First-principles data

Calculations on CsMgN3O6 in #146 with r2SCAN yield a ΔHf of -0.94 eV per atom.
Calculations on Ca2PH in P-3m1 with r2SCAN yield a V/N of 24.0 Å^3/atom.
With RS-DDH, we obtain for BeH2 in #122 (-1.2% uniaxial strain along [100]) a computed energy band gap of 6.90 eV.
Calculations on Hf5ZrGa3O3 in Cm with r2SCAN yield a mean density of states in a window of roughly ±0.4 eV centred on EF of 0.616 states/eV per atom, a highest zone-center phonon frequency of the computed cell of 447.5 cm⁻¹ and a ΔH_mix relative to Hf2GaO (R3m) and Zr2GaO (R3m) of -2.346 meV/atom.
With r2SCAN, we obtain for A-type Y2O3 a V/N of 13.5 Å^3/atom. As measured, Y2O3 (Ia-3) has a volume of 14.81 Å³/atom (diffraction).
With optB86b-vdW, we obtain for CdHg3O4 in Pm (+1% biaxial strain in the (010) plane) a V/N of 15.8 Å^3/atom.
Calculations on RbZn4P2As in #123 with HSE06 yield a computed min. direct gap of 0.961 eV.
Calculations on SnGe2C in #160 (at 6 GPa) with LDA yield a mean density of states in a window of roughly ±0.2 eV centred on EF of 0.052 states/eV per atom.